When Rb2Ca2SbBi (P4mm, no. 99) (uniaxial strain ε = -3% along [100]) is calculated with DFT (r2SCAN), the atomic volume is 41.3 Å^3/atom.

When ordered LiIn0.5Ga0.5Se2 (I-4, no. 82) (external pressure of 3 GPa) is calculated with DFT (r2SCAN), the atomic volume is 23.1 Å^3/atom.

When BaThF6 (Fm-3m, no. 225) is calculated with HISS, the atomic volume is 28.2 Å^3/atom.

When Na2HgTe2 (I4/mmm, no. 139) is calculated with DFT-PBEsol, the atomic volume is 35.8 Å^3/atom.

We ran GFN1-xTB (tight binding) on SnGe (Cm) and found that its atomic volume is 28.2 Å^3/atom.

When Ca2NiPd (Fm-3m, no. 225) is calculated with TPSS, the atomic volume is 20.6 Å^3/atom.

We ran DFT (r2SCAN) on NiAgAl (Cmcm, no. 63) (remark: doubtful: it relaxed to a cell whose proportions differ from the given one's by over 8%) and found that its atomic volume is 14.4 Å^3/atom.

When fluorite-type CoSi2 (Fm-3m) is calculated with PET-OMat-S (machine-learned potential), the atomic volume is 12.8 Å^3/atom. Measurements on it find a volume of 12.87 Å³/atom (diffraction).

We ran MS1 on magnesium sesquicarbide (C2/m, no. 12) and found that its atomic volume is 10.9 Å^3/atom.

When ordered ZnS0.4Te0.6 (I-4m2, no. 119) is calculated with DFT-PBEsol, the atomic volume is 24.2 Å^3/atom.

When HfTiSi (P4/nmm, no. 129) is calculated with TM, the atomic volume is 16.9 Å^3/atom.

We ran optPBE-vdW on M-type lutetium tantalate (C2/c, no. 15) (uniaxial strain ε = -1% along [001]) and found that its atomic volume is 12.2 Å^3/atom. Measurements on unstrained LuTaO4 (P2/c) find a volume of 11.92 Å³/atom (diffraction).